Computed values

Ti2V2BeC4 in P3m1 by LDA => volume per atom 8.7 Å³/atom
orthorhombic Li10Ti2Si3O15 in Cmc2_1 by r2SCAN => volume per atom 10.3 Å³/atom
tetragonal Pd5HgSe in P4/mmm by PBEsol => volume per atom 16.1 Å³/atom
KScSn2O6 in C2/m by r2SCAN => volume per atom 14.8 Å³/atom
CsTaS3 in P63/mmc by r2SCAN => volume per atom 28.3 Å³/atom
Ba2CaPbF8 in P4/mmm by r2SCAN => volume per atom 17.5 Å³/atom
HgBr2 in I-42d by r2SCAN+rVV10 => volume per atom 32.3 Å³/atom [experimental value: HgBr2 (Cmc21): volume = 32.73 Å³/atom (diffraction)]
tetragonal ordered K0.5Na0.5Bi in P4/mmm by r2SCAN+rVV10 => volume per atom 30.3 Å³/atom